compound  symmetry  system  method  remark  energy of formation [eV per atom]  measured
PtCu2  I4/mmm  -  r2SCAN  doubtful: it includes the strain energy of another functional's geometry  -0.13  -
hexagonal WO3  P6/mmm  -  PBEsol  doubtful: it includes the strain energy of another functional's geometry  -2.16  WO3 (monoclinic, P21/c): formation enthalpy -842.7 kJ/mol (298 K)
Be3HgS2Se2  R3m  -  PBEsol  -  -0.65  -
ordered Mg0.5Hg0.25Zn0.25O  P4mm  -  PBE+D3  doubtful: it includes the strain energy of another functional's geometry  -1.66  -
MoVS4  P-6m2  -  PBE  doubtful: it includes the strain energy of another functional's geometry  -0.86  -
GaAlNAs  Cm  Cm ordering, 58% unlike pairs  PET-OMat-S (machine-learned potential)  -  -0.47  -
ThSi  Pnma  -  MACE-MPA-0 (machine-learned potential)  -  -0.71  formation enthalpy -128 kJ/mol (orthorhombic, 298 K)
AgF2H  R-3m  -  revPBE+D3(BJ)  -  -1.17  -
Sr2InSbO6  P4/mmm  -  LDA  -  -2.42  -
In3PAsSb  P3m1  -  LAK  -  -0.37  -
InBN2  R3  -  PBE  doubtful: it includes the strain energy of another functional's geometry  -0.19  -
TiSiC2  P3m1  P3m1 order with 38% unlike pairs  PBEsol  -  -0.12  -
Sc3InGa2N6  P3m1  -  PBEsol  -  -1.02  -
L21 Cu2NiSn  -  -  optB88-vdW  -  0.06  Cu2NiSn (alloy, Fm-3m): formation enthalpy -56.39 kJ/mol (298 K, tin solution drop calorimetry)
BaPbO2  Pma2  -  PBEsol  -  -1.93  -
ZrN  P63/mmc  -  PBEsol  -  -2.13  ZrN (Fm-3m): formation enthalpy -87 kcal/mol (298 K)